Crystal  Symmetry  System  measured  Theory  Remark  Result
(111)-oriented L12 Ni3Mn surface  -  t_film = 6.1 Å  -  DFT (PBEsol)  -  magnetic moment 1.33 μB per atom
Ga2TeSe  P-6m2  Cd substituting for Ga (next to 1 Ga and 3 Te), 1 in 16  -  DFT-LDA  doubtful  net spin moment of the cell 0.330 μB; largest spin moment on one atom 0.015 μB
berndtite (tin disulfide)  P-3m1  2D sheet, 3-layer slab  SnS2 (P-3m1): ionisation energy = 6.44 eV (single crystal, 300 K, slight surface contamination, possible band bending, XPS)  rVV10  -  ionization energy 6.78 eV
ordered W0.5Mo0.5S2  P-6m2  -  W0.5Mo0.5S2 (alloy, P63/mmc): band gap = 1.4 eV (photoluminescence at ambient conditions)  r2SCAN+D3(BJ)  -  calculated band gap 0.97 eV
orthorhombic ZnSiN2  Pna21  (100) surface, 5.2 Å film  -  DFT (PBE)  doubtful: it includes the strain energy of another functional's geometry  surface energy 1.93 J/m²
(010)-oriented ordered MgS0.5Te0.5 surface  Cm  t_film = 8.7 Å  -  DFT (PBE)  -  calculated band gap 2.38 eV
gallium arsenide (GaAs)  -  (110) facet, t_film = 6.1 Å  -  DFT (PBE)  -  mean distance to the nearest neighbour 2.487 Å; distance between the film's outermost nuclei 4.551 Å; shortest distance between two atoms 2.473 Å
bismuth selenoiodide (BiSeI)  Pnma  substitutional Te impurity at the I site, 1 in every 8 substituted  -  r2SCAN+D3(BJ)  -  net spin moment of the cell 0.998 μB; largest spin moment on one atom 0.434 μB
CaAlSi  -  (11-20) film, about 10 Å thick (on the ordered crystal's own axes), with Sr for the outermost Ca  -  PBE+D4  -  work function 3.89 eV
(100)-oriented TiMoSi2 surface  Pmn21  t_film = 4.0 Å  -  PET-OMat-S (machine-learned potential)  -  surface energy 1.87 J/m²
CoAl3  Pm-3m  (111) surface, 8.7 Å film  -  DFT (PBE)  doubtful: it includes the strain energy of another functional's geometry  surface energy 0.78 J/m²
Ti4N4SO  Cm  -  -  DFT (PBE)  -  mean electronic relative permittivity 6.918